Sn2PtSSe5 (space group Cm, monoclinic), sheet, 2L | PBE+D3(BJ) (remark: doubtful) | ionization energy: 5.73 eV
ordered Mg0.5Cd0.5S(11-20) slab (space group R3m, rhombohedral), 8.1 Å thick | HSE06@PBE | ionization energy: 6.96 eV
SiO2 (space group Pna21), (010) surface, 7.1 Å film | DFT-r2SCAN | ionization energy: 8.23 eV [expt.: SiO2 (amorphous): ionisation energy = 9.4 eV]
ordered Sn0.25Si0.25Ge0.5(11-20) slab (space group P3m1, trigonal), 8.2 Å film with H-terminated surfaces | DFT-PBEsol | ionization energy: 4.68 eV
CdTiCl6, Nb-for-Ti substitution in a sheet, 1 out of 4 | DFT-PBE | ionization energy: 5.62 eV
MgSn3O4 (space group Pmm2, orthorhombic), sheet, layer count 1 | DFT (LDA) (remark: doubtful) | ionization energy: 5.40 eV
Al2CTe (space group R3m), (11-20) surface, 5.4 Å film | DFT (LDA) | ionization energy: 4.37 eV
AgLiS(100) slab (space group Cmcm, orthorhombic), 4.5 Å thick | PBE0@PBE | ionization energy: 6.68 eV
zinc oxide (ZnO), (10-10) surface, 11.4 Å thick | PBE+D4 | ionization energy: 5.90 eV [expt.: ionisation energy = 7.82 eV ((10-10) face)]
YAlN2(11-20) slab (space group R3m, rhombohedral), 6.8 Å thick | DFT-HSE06 | ionization energy: 4.16 eV
tantalum pentoxide (Ta2O5) (space group Cmmm, orthorhombic), (010) surface, 13.0 Å thick | PW91 | ionization energy: 5.65 eV
TiO2(B) (space group C2/m), (100) surface, 11.7 Å film | DFT-PBEsol | ionization energy: 7.55 eV [expt.: TiO2 (phase not stated): ionisation energy = 7.3 eV]
ScInAlN3 (space group Imm2), (010) surface, 6.7 Å film | WC | ionization energy: 4.46 eV
SnSi2Ge3(010) slab (space group Imm2, orthorhombic), 6.1 Å film with H-terminated surfaces | DFT-PBE | ionization energy: 4.04 eV
Al5InP6 (space group Cm), (010) surface, 17.6 Å film | DFT-PBEsol | ionization energy: 5.64 eV
guanajuatite (bismuth selenide), sheet, 2L | HSE06@PBE | ionization energy: 5.64 eV